Computed values

At the PET-OMat-S (machine-learned potential) level, FeMg3S8 in R-3, No. 148 shows an atomic volume of 17 A^3/atom.
At the vdW-DF-cx level, HfTiSi2C4 in P3m1 (-3% biaxial strain in the (0001) plane) shows an atomic volume of 12 A^3/atom.
According to DFT (PBEsol), tantalum tetratelluride in P4/mcc, No. 124 has an atomic volume of 28 A^3/atom. Experimentally, TaTe4 (P4cc) has a volume of 28.89 Å³/atom (diffraction).
According to PET-OMat-S (machine-learned potential), BaMoS3 in P63/mmc, No. 194 has an atomic volume of 23 A^3/atom.